Computed values

β-Ge3N4 in P6_3/m, (0001) biaxial strain, ε = +2% / PBE / mean atomic volume: 13.1 Å^3/atom
cubic Ag4Pt in Im-3m / r2SCAN / computed band-gap energy: 0.00 eV
rock-salt HfN / PBE / bulk modulus B0: 270 GPa [lab value: bulk modulus 306 GPa (rock salt, from single-crystal elastic constants)]
trigonal BiSbSe2 in P3m1, cell parameters taken from BiSbTe2 / vdW-DF-cx / electronic DOS in a window of about ±0.4 eV centered on the Fermi energy: 0.131 states/eV per atom
In3NP2 in P3m1 / PBE0 / computed band-gap energy: 0.00 eV
Cu3N in Pm-3m, -3.6% uniaxial strain along [001] / PET-MAD-S 1.6 (machine-learned potential) / energy relative to the unstrained structure: 15.89 meV atom⁻¹ / uniaxial stress (+ tensile, − compressive): -10.97 GPa
hexagonal CdS in P6_3mc, initialized in the P63mc phase / Stillinger-Weber (force field) / mean atomic volume: 24.8 Å^3/atom [lab value: CdS (F-43m): volume 24.81 Å³/atom (diffraction)]
orthorhombic TiSiTe2 in Pmm2, pressure: 3 GPa / rev-vdW-DF2 / mean atomic volume: 23.3 Å^3/atom
orthorhombic Ni3Ru3WTi in Pmm2, (100) biaxial strain, ε = +1.5% / PBEsol / electronic DOS in a window of about ±0.2 eV centered on the Fermi energy: 0.952 states/eV per atom / energy relative to the unstrained structure: 5.244 meV atom⁻¹ / ⟨σ∥⟩ (tension positive): 4.090 GPa
cubic Si3As4 in P-43m / LDA / average electron effective mass: 0.27 m_0
orthorhombic Ru3Mo in Imm2, under uniaxial strain of +1.5% in the [001] direction, other dimensions fixed / LAK / electronic DOS in a window of about ±0.2 eV centered on the Fermi energy: 0.821 states/eV per atom / mean Fermi velocity ⟨vF⟩: 5.044 10⁵ m/s
tetragonal TiMnCu2S4 in I-42m / PBE (remark: not the ground state) / net spin moment: 0.62 μB per atom